Simulation summary

B32 lithium aluminide | SCAN | length of lattice vector a 6.338 Å [experiment: a = 6.37 Å (δ, cubic)]
α-iron(III) oxide | r²SCAN0 | length of lattice vector a 5.012 Å | unit-cell parameter c 13.678 Å [experiment: a = 5.03, c = 13.75 Å (diffraction)]